formula	symmetry	functional	remark	atomic volume [Å³/atom]	experimental value
tetragonal AlGaN4Sc2	P4/mmm	MACE-MPA-0 (machine-learned potential)	-	11	-
rhombohedral GaInMgO4	R3m	GGA-PBEsol	-	12	-
trigonal CdMg3Te6Zn2	P31m	GGA-PBEsol	-	32	-
monoclinic Cd5HgS3Te3	Pm	revPBE+D3(BJ)	-	29	-
trigonal Ge2Mg3N3P3Si	P31m	optB88-vdW	-	17	-
trigonal C4Si3Ti	P3m1	PET-OMAD-S+D3(BJ) (machine-learned potential)	-	11	-
HfZrNbN3	C2	PET-OMAD-S (machine-learned potential)	-	11	-
monoclinic GaInSeTe	Cm	PET-OMAD-S+D3(BJ) (machine-learned potential)	doubtful: it relaxed to a cell whose proportions differ from the given one's by over 8%	25	-
monoclinic Ge3PtSiTa2W	Pm	PET-OMat-S (machine-learned potential)	-	16	-
tetragonal O6PbSr2Ti	I4/m	MACE-MPA-0 (machine-learned potential)	-	14	-
orthorhombic ordered Sb2S1.5Se1.5	Pmn21	r2SCAN+D3(BJ)	-	26	-
monoclinic HfS2Se2Sn	P2/m	r2SCAN+rVV10	-	24	-
orthorhombic RuSeTe	Pmn21	PET-OMAD-S (machine-learned potential)	-	20	-
trigonal HfN3Zr2	P-3m1	MACE-MPA-0 (machine-learned potential)	-	12	-
orthorhombic IIn	Cmcm	MACE-MPA-0 (machine-learned potential)	-	40	volume = 37.35 Å³/atom (diffraction)
monoclinic Be4S3SeTe6Zn6	Pm	GGA-PBE	-	23	-